crystal; symmetry; case; method; formation energy [eV/atom]; expt.
Sn3TlAuK4; Cc; -; r2SCAN; -0.3; -
RhNbGe; Pnma; -; r2SCAN; -0.7; -
ZnNiGe; F-43m; -; r2SCAN; -0.2; -
Tm4La2O9; R-3; -; r2SCAN; -3.8; -
ScPt2KO6; C2/m; -; r2SCAN; -1.7; -
CoCuO2 delafossite; -; -; r2SCAN; -1.1; -
FeCsF3; C2/m; -; r2SCAN+U; -2.8; -
BiNiZr; F-43m; -; r2SCAN; -0.4; -
HoO(OH) (holmium oxyhydroxide); R3m; -; r2SCAN; -2.8; -
MgBaTe2; P2/m; -; HSEsol; -1.4; -
AgCuMgLa; F-43m; -; r2SCAN; -0.2; -
Fe2BiRbO5; P4/mmm; -; r2SCAN+U; -1.6; -
Co2FeB; Cmcm; -; PBE; -0.2; -
Au2SnBi; P-6m2; -; r2SCAN; -0.1; -
ScPdCuGa; F-43m; -; r2SCAN; -0.6; -
CrN (chromium nitride); Pm-3n; -; r2SCAN; -0.5; CrN (Fm-3m): formation enthalpy -29.8 kcal/mol (298 K)
NiYAs; P4/nmm; -; PBE; -1.0; -
Fe4Na3As2P2; I4/mmm; -; r2SCAN; -0.4; -
Ir9Fe2Mn5; I4/mmm; -; r2SCAN; -0.3; -
BeNi3; Pm-3m; -; r2SCAN; -0.1; -
Al11La3; Immm; -; PBE; -0.4; formation enthalpy -574 kJ/mol (give or take 0.021, by direct calorimetry)
FrAg3S2; P-3m1; -; HSEsol; -0.5; -
CoCl2·2H2O; C2/m; -; r2SCAN+rVV10; -1.1; formation enthalpy -220.6 kcal/mol for CoCl2(H2O)2, or -1.063 eV/atom (298.15 K)
Ga3AsS3; Cm; -; r2SCAN; -0.7; -
BaAl2O4 (barium aluminate); P6322; -; r2SCAN; -3.3; BaAl2O4 (P63): formation enthalpy -2326 kJ/mol
L12 Ir3Ta; Pm-3m; -; PBE; -0.7; -
CdCu3CsF12; R-3m; -; HSE06; -1.8; -
K2AgCuO4; Amm2; -; r2SCAN; -1.0; -
BaNaP; P-62m; -; r2SCAN; -1.0; -
LiCuMoO4; I-4; -; PBE; -1.7; -
Th3Pt3As4; Imm2; -; r2SCAN+rVV10; -1.2; -
Dy4Ra3O9; P-62c; non-spin-polarized; r2SCAN; -3.4; -